PtPdTi₂Ge₄ (No. 6)
functional: PET-OMat-S (machine-learned potential)
volume: 17.0 Å³/atom

HfSnP₂I₂ (No. 6)
functional: PBE+D3(BJ)
volume: 27.6 Å³/atom

TaVO5 (Pmn21)
functional: PBE
volume: 13.2 Å³/atom
expt.: TaVO5 (Pnma): volume 16.19 Å³/atom (diffraction)

L10 PtFe
functional: EAM (force field)
volume: 12.8 Å³/atom
expt.: volume 13.70 Å³/atom (diffraction)

Ga₄Al₂PAs₅ (No. 8), under biaxial strain of +3% in the (100) plane
functional: PW91
volume: 24.4 Å³/atom

PtCuAl₂ (No. 10)
functional: PBE
volume: 14.4 Å³/atom

SnSi₂O₆ (No. 5)
functional: r2SCAN
volume: 14.0 Å³/atom

Ruddlesden-Popper Sr2HfO4 (I4/mmm)
functional: LAK
volume: 15.4 Å³/atom